Simulation summary

Crystal, Space group, Case, experiment, Method, Result
CuInSeS, Cc, -, "CuInSeS (alloy, I-42d): band gap = 1.2 eV", GW (G0W0 from HSE06), theoretical minimum direct band gap 1.26 eV; theoretical energy gap including spin-orbit interaction 1.26 eV; theoretical lowest direct bandgap including spin-orbit interaction 1.26 eV
CaGeIrO6, P-31c, -, -, r2SCAN, theoretical minimum direct band gap 0.68 eV; theoretical energy gap including spin-orbit interaction 0.52 eV
MnAsF2, P21/m, -, -, HSE06, theoretical minimum direct band gap 1.36 eV
iron vanadium oxide (FeV2O4), Fd-3m, -, -, r2SCAN0, theoretical minimum direct band gap 3.34 eV
RhSb3, Im-3, on the HSE06 structure, -, G0W0 from HSE06, theoretical minimum direct band gap 0.13 eV
Cu2CdSnTe3S, Cm, -, -, GW (G0W0 from HSE06), theoretical minimum direct band gap 0.93 eV; theoretical energy gap including spin-orbit interaction 0.87 eV; theoretical lowest direct bandgap including spin-orbit interaction 0.87 eV
tetragonal scheelite BiVO4, -, on the r2SCAN structure, -, G0W0 from r2SCAN, theoretical minimum direct band gap 3.38 eV
Ag7AsS6, P213, on the r2SCAN structure, -, "G0W0 from r2SCAN, plus r2SCAN's shift by spin-orbit coupling", theoretical minimum direct band gap 1.63 eV
cesium copper iodide (CsCu2I3), Cmcm, on the r2SCAN+rVV10 structure, -, G0W0 from r2SCAN, theoretical minimum direct band gap 3.79 eV
cerium actinium protactinium oxide (CeAcPa2O8), I-4m2, -, -, HSE06, theoretical minimum direct band gap 1.80 eV
Cu2SiS3, Cmc21, -, Cu2SiS3 (Cc): band gap = 2.56 eV (powder); Cu2SiS3 (phase not stated): band gap = 2.56 eV, GW (G0W0 from r2SCAN), theoretical minimum direct band gap 2.70 eV; Z_VBM 0.72; renormalisation factor Z at the conduction-band minimum 0.78; theoretical energy gap including spin-orbit interaction 2.45 eV; theoretical lowest direct bandgap including spin-orbit interaction 2.67 eV
cesium bismuth fluoride (Cs3BiF7), Cm, -, -, r2SCAN, theoretical minimum direct band gap 0.62 eV; theoretical energy gap including spin-orbit interaction 0.52 eV
copper tungsten oxide (Cu2WO4), P-1, -, "Cu2WO4 (P1): band gap = 1.97 eV (powder, diffuse reflectance)", GW (G0W0 from r2SCAN), theoretical minimum direct band gap 2.19 eV; Z_VBM 0.64; renormalisation factor Z at the conduction-band minimum 0.74; theoretical energy gap including spin-orbit interaction 2.13 eV; theoretical lowest direct bandgap including spin-orbit interaction 2.13 eV
KNa(O2)2, P2/c, -, -, HSE06, theoretical minimum direct band gap 2.53 eV
ordered Cd0.75Zn0.25O, P-43m, -, "Cd0.75Zn0.25O (alloy, Fm-3m): optical gap = 2.8 eV", GW (G0W0 from HSE06), theoretical minimum direct band gap 1.95 eV; theoretical energy gap including spin-orbit interaction 1.92 eV; theoretical lowest direct bandgap including spin-orbit interaction 1.92 eV
crocoite (PbCrO4), -, on the r2SCAN structure, band gap = 2.3 eV, "G0W0 from r2SCAN, plus r2SCAN's shift by spin-orbit coupling", theoretical minimum direct band gap 3.24 eV